DFT results

Compound  Space group  System  Theory  Remark  Result  lab value
NaLiPb2F6  No. 225  -  r2SCAN+rVV10  -  net magnetic moment μ 0.0 μ_B/atom  -
Y2InAs  No. 63  -  DFT (r2SCAN)  -  net magnetic moment μ 0.0 μ_B/atom  -
LiZn3BO5  C2221  -  DFT (r2SCAN)  -  formation energy per atom -2.0 eV atom⁻¹  -
ScCoCuAl  F-43m  -  DFT (r2SCAN)  -  volume per atom 14 A^3/atom  -
Al3SbTe3  No. 8  -  r2SCAN+rVV10  -  ρ 4.35 g/cm^3; energy relative to competing phases 125 meV atom⁻¹; E_coh 3.40 eV atom⁻¹  -
NaGeN  No. 186  -  r2SCAN+rVV10  -  volume per atom 14 A^3/atom  -
MnF2  No. 227  -  r2SCAN+U  -  volume per atom 32 A^3/atom  MnF2 (P42/mnm): volume = 13.10 Å³/atom (diffraction)
Pd3S4Cl2  No. 12  -  rev-vdW-DF2  -  ρ 4.68 g/cm^3; energy relative to competing phases 77 meV atom⁻¹  -
PbF2  No. 189  -  DFT (r2SCAN)  -  volume per atom 16 A^3/atom  PbF2 (Fm-3m): volume = 17.38 Å³/atom (diffraction)
CuMn4S8  No. 148  -  DFT (r2SCAN)  -  maximum atomic magnetic moment μ_max 4.39 Bohr magnetons; μ0M 0.44 T; magnitude of the spin polarization at the Fermi level 100 %; energy change from FM to the most stable non-FM ordering -38 meV per magnetic atom  -
CsK  No. 187  -  DFT (PBE)  -  formation energy per atom 0.0 eV atom⁻¹  -
LaNiZn4Ge2  No. 123  -  DFT (r2SCAN)  -  volume per atom 18 A^3/atom  -
Sr2CoMnO5  No. 123  -  DFT (r2SCAN)  -  ρ 5.45 g/cm^3; energy relative to competing phases 88 meV atom⁻¹; E_coh 5.20 eV atom⁻¹; D(EF) 0.05 per eV per atom  -
Si9Sb  No. 160  start: r²SCAN  GW (G₀W₀@r2SCAN)  -  calculated bandgap 1.1 eV  -
ThCuAsO  No. 129  -  DFT (r2SCAN)  -  net magnetic moment μ 0.0 μ_B/atom  -
Sr7Hg4Cd3  No. 123  -  DFT (r2SCAN)  -  ρ 6.49 g/cm^3; energy relative to competing phases -1 meV atom⁻¹; E_coh 1.74 eV atom⁻¹; D(EF) 0.64 per eV per atom  -
CsCl-type HoRh  -  -  DFT (PBE)  4f moments left out  net magnetic moment μ 0.0 μ_B/atom  -
TaCS  No. 164  -  r2SCAN+rVV10  -  volume per atom 15 A^3/atom  -
Ag2HgS2  No. 12  -  r2SCAN+D4  -  net magnetic moment μ 0.0 μ_B/atom  -
K2AgCoF6  No. 12  -  r2SCAN+U  -  net magnetic moment μ 0.0 μ_B/atom  -
trirutile-type Li2TiF6  -  metal: Li  DFT (r2SCAN)  -  reductive stability limit versus lithium metal 2.14 V; Li capacity of the first reduction step 153 mAh/g; Vox vs. Li 6.73 V; Li capacity of the first oxidation step 305 mAh/g  -
ZrCCl8  No. 2  anion: Cl  r2SCAN+rVV10  -  hydrolysis reaction energy ΔE for HCl generation -0.98 eV per H₂O  -
NiSb2O6  P42/mnm  -  r2SCAN+rVV10  -  net magnetic moment μ 0.2 μ_B/atom  -
Ag2CdSe2  Cmc21  -  r2SCAN+rVV10  -  formation energy per atom -0.3 eV atom⁻¹  -
Rb2K2Al3F13  No. 10  -  r2SCAN+rVV10  -  shear modulus of elasticity 27.9 GPa; Young modulus 71.9 GPa  -
Cs2AgCuBr5  No. 123  -  r2SCAN+rVV10  -  formation energy per atom -1.2 eV atom⁻¹  -
scheelite-type NaIO4  No. 88  -  r2SCAN+rVV10  -  ρ 4.38 g/cm^3; energy relative to competing phases 107 meV atom⁻¹; E_coh 3.08 eV atom⁻¹  density = 4174 kg/m³, or 4.174 g/cm³ (tetragonal, 298 K)
Ag2SnTe3  Cc  -  DFT (r2SCAN)  -  volume per atom 34 A^3/atom  -
ottemannite Sn2S3  -  gap: HSE06, wavelength: 589, thickness: 500  r2SCAN+rVV10  -  calculated EP at the smallest direct gap 0.13 eV  -
SrLaGaO4  No. 107  -  r2SCAN+rVV10  -  ρ 6.48 g/cm^3; energy relative to competing phases -18 meV atom⁻¹; E_coh 6.01 eV atom⁻¹  SrLaGaO4 (K2NiF4 type, I4/mmm): density = 6.388 g/cm³
CsAlGeO4  No. 159  -  DFT (PBE)  -  net magnetic moment μ 0.0 μ_B/atom  -
Rb2USe4  No. 139  -  r2SCAN+rVV10  -  ρ 4.90 g/cm^3; energy relative to competing phases 63 meV atom⁻¹; E_coh 3.95 eV atom⁻¹  -